Simulation summary

r2SCAN meta-GGA run on IrSbP [P21/c], +3% biaxial strain in the (001) plane, other dimensions held (remark: without LO-TO splitting) finished: highest optical phonon frequency at Γ = 421 1/cm
PET-OMAD-S (machine-learned potential) run on BaO [P63/mmc], from an initial WZ structure (remark: without LO-TO splitting) finished: highest optical phonon frequency at Γ = 264 1/cm [experimental value: BaO (Fm-3m): highest zone-centre phonon 146 cm⁻¹ (infrared TO mode)]